Calculated properties

According to HSE, SnBr<sub>2</sub> [C2/m] (2 GPa) has a theoretical smallest direct gap of 2.513 eV. In the lab, SnBr2 (Pnma) at ambient pressure shows a band gap of 3.4 eV (powder, 300 K, diffuse reflectance).